formula & symmetry & case & functional & V/N [Å^3/atom] & lab value \\
\hline
Ag2Cu3NiSn2 & Pm & - & PBEsol & 15.1 & - \\
Ni2NCl & P-4m2, tetragonal & - & PBEsol & 12.4 & - \\
RuCo2NiSi8 & R3m, rhombohedral & - & PBEsol & 13.1 & - \\
LuAlHfO5 & Amm2 & at 6 GPa & r2SCAN & 12.5 & - \\
ScTi3N4 & Pm-3m & - & GFN1-xTB (tight binding) & 9.3 & - \\
Zr4Bi5P3 & Pm, monoclinic & - & PET-OMat-S (machine-learned potential) & 24.9 & - \\
AsCuS2 & P3m1, trigonal & - & SCAN & 18.1 & - \\
Mg3H4Se5 & P-3m1, trigonal & under 4 GPa & PBE+D3(BJ) & 16.1 & - \\
KNbF3 & Pm-3m & at 12 GPa & r2SCAN & 14.1 & - \\
InBNAs & R3m, rhombohedral & - & MACE-MPA-0 (machine-learned potential) & 15.4 & - \\
fluorite-type CoSi2 & Fm-3m & +2.4% uniaxial strain along [111] & GFN1-xTB (tight binding) & 13.8 & unstrained CoSi2 (Fm-3m): volume 12.87 Å³/atom (diffraction) \\
hcp Gd & P63/mmc & - & PBEsol & 31.3 & volume 33.05 Å³/atom (106 K, diffraction) \\